DFT results

When Ga substituting for Sn in Si2GeSn (R3m) (1 in 7) is calculated with LDA (remark: doubtful: it includes the strain energy of another functional's geometry), the substitutional energy is -0.35 eV.

When a neutral Se vacancy in rock-salt PbSe (Fm3̄m, cubic) (32 atoms/cell) is calculated with AM05 (remark: doubtful: the moment doesn't fit the electron count, so bands are partly filled on this k-mesh), the net spin magnetization integrated over the cell is 0.748 Bohr magnetons and the maximum spin magnetic moment on a single atom is 0.051 Bohr magnetons.

When AgBiMo₂O₈ (I4̄, tetragonal) is calculated with HSE03, the theoretical maximum gap around the Fermi energy is 3.072 eV and the theoretical energy gap between occupied and unoccupied states is 3.072 eV.

When a chalcopyrite MgSnAs₂(110) slab (I4̄2d, tetragonal) (film thickness 8.6 Å) is calculated with HSE06@PBE, the theoretical energy gap is 1.49 eV.

We ran GGA-PBEsol on Co₂As (Pnma, orthorhombic) (remark: doubtful) and found that its formation energy from the elements is -0.21 eV/atom. When Co2As (phase not stated) is measured, the formation enthalpy is -13.5 kcal/mol, or -0.195 eV/atom (298 K).

We ran PBE+D3(BJ) on a neutral Se-on-Au antisite (4-fold site) in β-AuSe (C2/m) (36-atom cell) and found that its avg. 1NN radial relaxation around the defect (+ outward, − inward) is 0.090 Å and its maximum host-atom displacement is 0.163 Å.

We ran GGA-PBE on Cs₂PtCl₆ (Fm3̄m, cubic) and found that its mean electronic dielectric constant ε_∞ is 2.933, its static refractive index n(0) averaged over directions is 1.713 and its birefringence Δn (n_e − n_o) is 0.000. Measurements on it find a refractive index of 1.757 (on a powder).

When the (110) surface of Mn2PdNi (P4/mmm) (4.1 Å film) is calculated with GGA-PBEsol, the surface energy σ is 1.86 J m⁻².